tetragonal InGaAs₂ in #115, neutral Ga-on-In antisite defect, periodic cell with 32 atoms / hybrid DFT (HSE06) / computed width of the largest electronic gap close to EF: 0.647 eV / computed ε(lowest unoccupied) − ε(highest occupied): 0.647 eV [measured: undoped Ga0.5In0.5As (alloy, F-43m): band gap = 0.75 eV]
NiAs-type magnesium selenide in #194, neutral Se self-interstitial, periodic cell with 36 atoms / DFT (PBEsol) / computed width of the largest electronic gap close to EF: 2.179 eV / computed ε(lowest unoccupied) − ε(highest occupied): 2.179 eV [measured: undoped MgSe (zinc blende, F-43m): band gap = 4.05 eV (300 K)]
orthorhombic InGa₂Al₅N₈ in #25 / hybrid DFT (HSE06) / computed width of the largest electronic gap close to EF: 3.244 eV / computed ε(lowest unoccupied) − ε(highest occupied): 3.244 eV
monoclinic Pb₄Cd₂S₃Se₃ in #12 / DFT (LDA) / computed width of the largest electronic gap close to EF: 0.265 eV / computed ε(lowest unoccupied) − ε(highest occupied): 0.265 eV
ScIn2Al3N6 in Cm, Cd substituting for Al (site 2 of 3), 1 in 9 / hybrid DFT (HSE06) / computed width of the largest electronic gap close to EF: 1.943 eV / computed ε(lowest unoccupied) − ε(highest occupied): 0.000 eV / total magnetization of the cell: 1 Bohr magnetons / highest spin magnetic moment among all atomic sites: 0.267 Bohr magnetons
orthorhombic Rb₂GeAs₂ in #72 / hybrid DFT (HSE06) / computed width of the largest electronic gap close to EF: 1.600 eV / computed ε(lowest unoccupied) − ε(highest occupied): 1.600 eV
monoclinic magnesium molybdate in #15 / SG4 / computed width of the largest electronic gap close to EF: 2.998 eV / computed ε(lowest unoccupied) − ε(highest occupied): 2.998 eV [measured: MgMoO4 (C2/m): band gap = 4.97 eV (single crystal, optical absorption edge)]
YScN2 in C2/m / hybrid DFT (HSE06) / computed width of the largest electronic gap close to EF: 1.018 eV / computed ε(lowest unoccupied) − ε(highest occupied): 1.018 eV
rhombohedral MgCd₆Se₆Te in #160, neutral Te self-interstitial, periodic cell with 42 atoms / DFT (r2SCAN) / computed width of the largest electronic gap close to EF: 0.845 eV / computed ε(lowest unoccupied) − ε(highest occupied): 0.845 eV
Ta2O5 in Cmmm, V substituting for Ta, 1 in 8 / vdW-DF-cx / computed width of the largest electronic gap close to EF: 1.771 eV / computed ε(lowest unoccupied) − ε(highest occupied): 1.771 eV [measured: undoped Ta2O5 (phase not stated): band gap = 3.9 eV]
rhombohedral InAl₄As₄Sb in #160, neutral In self-interstitial, periodic cell with 40 atoms / hybrid DFT (HSE06) / computed width of the largest electronic gap close to EF: 0.539 eV / computed ε(lowest unoccupied) − ε(highest occupied): 0.000 eV
cubic Ag₄TeO₄S in #198, Ag-site Cu (3-fold site), on 1 of 16 sublattice sites / hybrid DFT (HSE06) / computed width of the largest electronic gap close to EF: 1.703 eV / computed ε(lowest unoccupied) − ε(highest occupied): 1.703 eV
tetragonal Zr₃GeO₈ in #121 / HISS / computed width of the largest electronic gap close to EF: 6.655 eV / computed ε(lowest unoccupied) − ε(highest occupied): 6.655 eV
monoclinic Ag₂HgSiSe₂Te₂ in #5, Hg-site Au, on 1 of 4 sublattice sites / hybrid DFT (HSE06) / computed width of the largest electronic gap close to EF: 0.725 eV / computed ε(lowest unoccupied) − ε(highest occupied): 0.000 eV
hexagonal magnesium boronitride in #194, Mg-site Zn (4-fold site), 16.7% Zn-doped / hybrid DFT (HSE06) / computed width of the largest electronic gap close to EF: 2.334 eV / computed ε(lowest unoccupied) − ε(highest occupied): 2.334 eV
skippenite (Bi₂Se₂Te) in #166, Bi-site Zn, on 1 of 14 sublattice sites / HSE06+D3(BJ) (remark: doubtful: the k-mesh, or the interpolation on it, may be too coarse) / computed width of the largest electronic gap close to EF: 1.348 eV [measured: undoped Bi2Se2Te (alloy, R-3m): band gap = 0.25 eV (ARPES at 10-80 K)]